Computed values

formula	space group	case	observed	method	remark	electron effective mass m* [m_e]
BaPbO2	Pmc21, orthorhombic	-	-	rSCAN	doubtful	0.56
ordered Al0.25Ga0.75PS3Se	P1, triclinic	-	-	r2SCAN	-	0.91
Mg2NH	Fd-3m	-	-	r2SCAN	-	0.41
BeAg2SiTe2Se2	C2, monoclinic	-	-	HLE17	-	0.20
Bi3Sb3S4Te5	P1, triclinic	-	-	BEEF-vdW	-	0.20
chromium selenide bromide	P3m1, trigonal	-	-	LDA	doubtful	1.47
SrTiO3	R3m	-	SrTiO3 (Pm-3m): electron mass = 1.5 mₑ (a cyclotron mass, at a low temperature, by quantum oscillations, on electron-doped single crystals)	LDA	-	0.52
Mg2GeSiN4	Pmn21	-	-	PBEsol	-	0.29
ScPoBr	Pmmn, orthorhombic	-	-	BEEF-vdW	-	1.62
LiBaSr3B3N6	R-3m	-	-	HSE06	-	0.38
Zr4O4TeS3	I4mm, tetragonal	-	-	rev-vdW-DF2	doubtful	0.42
ordered Mg0.5Hg0.25Zn0.25S	I-42m, tetragonal	-	-	PBEsol	-	0.19
Zn5S4Te	I-4	-	-	PBEsol+D3	-	0.14
Cs2HOCl	P21/m, monoclinic	-	-	r2SCAN	-	0.41
HfSn2S4Se2	C2/m	sheet, 2 layers	-	HSE12s	-	0.60
zirconium germanate	P4/nbm, tetragonal	-	-	HISS	-	1.22
Hf5S7Se3	Cm	sheet, 2 layers	-	rVV10	doubtful	0.44
BaInGaO4	Imma	-	-	MS-B86bl	-	0.30
RbScTe2	P63/mmc, hexagonal	-	-	HSE06	-	0.58
ordered InP0.5Sb0.5	C2, monoclinic	-	-	r2SCAN	doubtful: the gap is so narrow that the bands may be inverted	0.03
Al5PSb4	Imm2	-	-	WC	-	0.40
ordered MoS0.5Te1.5	Pmn21, orthorhombic	isolated sheet, number of layers: 2	-	mTASK	-	0.54
SrGe2I5Br	Cm, monoclinic	-	-	r²SCAN+rVV10	-	0.54
ordered Ge0.5Sn0.25Si0.25O2	Imm2, orthorhombic	-	-	PBEsol	-	0.25